Simulation summary

With DFT-PBEsol, we obtain for tetragonal In3AuBa [I4mm] (-2% biaxial strain in the (110) plane) a calculated bandgap of 0.00 eV.
With r2SCAN+D3(BJ), we obtain for pyrite-type SiN2 a calculated bandgap of 5.77 eV.
Calculations on Cs2Al2As2S [C2/m] (at 4 GPa) with DFT-HSE06 yield a calculated bandgap of 2.23 eV.
With DFT-HSE06, we obtain for rhombohedral TiSrO3 [R-3c] a calculated bandgap of 3.37 eV. In the lab, TiSrO3 (perovskite, Pm-3m) shows a band gap of 3.25 eV (indirect).
Calculations on monoclinic Cd2ZnMgS3Se [Cm] with DD-RSH-CAM+SOC yield a calculated bandgap of 3.11 eV.
Calculations on orthorhombic Bi2CaS4 [Cmcm] with r2SCAN+D4 yield a calculated bandgap of 1.42 eV.
Calculations on rhombohedral Al3BN4 [R3m] with DFT-HSE06 yield a calculated bandgap of 4.23 eV.
With r2SCAN+SOC, we obtain for Be2Hg4TeSe5 [Cm] a calculated bandgap of 0.45 eV.
Calculations on 1T-HfSe2 [P-3m1] with HSE06+D3(BJ) yield a calculated bandgap of 0.77 eV. In the lab, it shows a band gap of 1.22 eV (CdI2-type layered hexagonal, single crystal, 300 K, optical absorption).
With MS0, we obtain for SrCaAuAg [F-43m] a calculated bandgap of 0.00 eV.
Calculations on tetragonal Rb3CsTe2 [P-4m2] with HSE03 yield a calculated bandgap of 2.34 eV.
Calculations on NaCl-type LaO (-1.5% biaxial strain in the (001) plane) with DFT-r2SCAN yield a calculated bandgap of 0.00 eV. In experiments on unstrained LaO (NaCl type, Fm-3m), the band gap is 0 eV (metallic, no gap).